DFT results

formula & symmetry & experiment & functional & remark & result \\
\hline
HZO & P21/c & - & r2SCAN & - & volume 11 Å³/atom \\
cadmium diarsenide & I4122 & band gap 1.0 eV (tetragonal) & r2SCAN with spin-orbit coupling & - & band gap with spin-orbit coupling in r2SCAN 0.63 eV \\
KTl2 & Fd-3m & - & r2SCAN & - & ratio of the second-greatest to the greatest of the three principal plasma energies 1 \\
orthorhombic ZnGeN2 & Pna21 & highest zone-centre phonon 785.9 cm⁻¹ (single crystal, polarized micro-Raman) & r2SCAN & without LO-TO splitting & highest zone-center phonon 785 cm-1 \\